Computed values

PdMg (P4/mmm, tetragonal) by r²SCAN -> formation energy -0.72 eV per atom
Li2CdGeS4 (Pmn21) by HSE06 -> formation energy -0.97 eV per atom
Li2RuO3 (C2/m) by r²SCAN -> formation energy -1.71 eV per atom
Ga3Se (R-3m, rhombohedral) by r2SCAN+rVV10 -> formation energy -0.14 eV per atom
YRh3In2 (P-3m1) by r²SCAN -> formation energy -0.71 eV per atom
famatinite Cu3SbS4 (I-42m) by r²SCAN -> formation energy -0.31 eV per atom [experiment: formation enthalpy = -0.321 eV/atom (powder, 298 K, EMF)]
TcReTi2 (Fm-3m, cubic) by r²SCAN -> formation energy -0.48 eV per atom
Cr5Si3 (I4/mcm) by r²SCAN -> formation energy -0.19 eV per atom [experiment: formation enthalpy = -50.5 kcal/mol (298 K)]
RbSH (P21/m) by r2SCAN+rVV10 -> formation energy -0.92 eV per atom [experiment: RbSH (R-3m): formation enthalpy = -268.2 kJ/mol (298 K)]
AlInN2 (Pna2_1, orthorhombic) by HSE06 -> formation energy -0.70 eV per atom
Mg3In2S6 (R3) by PBEsol -> formation energy -1.01 eV per atom
Ga2Sc5Sb (Cmcm, orthorhombic) by r2SCAN+rVV10 -> formation energy -0.77 eV per atom
SnLaGe (Cmcm, orthorhombic) by r2SCAN+rVV10 -> formation energy -0.76 eV per atom
zincblende AlP (F-43m, cubic) by vdW-DF3-opt2 -> formation energy -0.66 eV per atom [experiment: formation enthalpy = -39.3 kcal/mol (298 K)]
Ti6Li2O13 (C2/m, monoclinic) by r²SCAN -> formation energy -3.17 eV per atom
Sc3SiC3 (Cmcm) by r²SCAN -> formation energy -0.61 eV per atom
HfRhGe (Pnma) by r²SCAN -> formation energy -0.95 eV per atom
wolframite WNiO4 by r2SCAN+U -> formation energy -1.94 eV per atom [experiment: formation enthalpy = -1128 kJ/mol (298 K)]
IrNiHf4 (F-43m, cubic) by r²SCAN -> formation energy -0.60 eV per atom
Ti10ZrHf (P-6m2, hexagonal) by r²SCAN -> formation energy 0.05 eV per atom
OsScHo (Pnma, orthorhombic) by r²SCAN -> formation energy -0.40 eV per atom
AlAg8 (P-31m, trigonal) by r²SCAN -> formation energy -0.01 eV per atom
ErCoC (P42/mmc) by r²SCAN -> formation energy -0.42 eV per atom
Co7Mn (Fm-3m, cubic) by r²SCAN -> formation energy 0.00 eV per atom
SrBa2B18 (P4/mmm, tetragonal) by r²SCAN -> formation energy -0.51 eV per atom
Sr4Pd3Hg (Pmm2) by r²SCAN -> formation energy -0.61 eV per atom
ThNF (R-3m, rhombohedral) by r²SCAN -> formation energy -3.14 eV per atom
Hf2Er2O7 (Fd-3m, cubic) by r²SCAN -> formation energy -3.85 eV per atom
LaGeSe3 (P2_1/c, monoclinic) by r2SCAN+rVV10 -> formation energy -1.34 eV per atom
CdCu2GeTe3Se (Cm, monoclinic) by r2SCAN+rVV10 -> formation energy -0.24 eV per atom
Hf2N (P42/mnm) by r2SCAN+rVV10 -> formation energy -1.41 eV per atom
SnFe8Zr3 (R3m, rhombohedral) by r²SCAN -> formation energy -0.18 eV per atom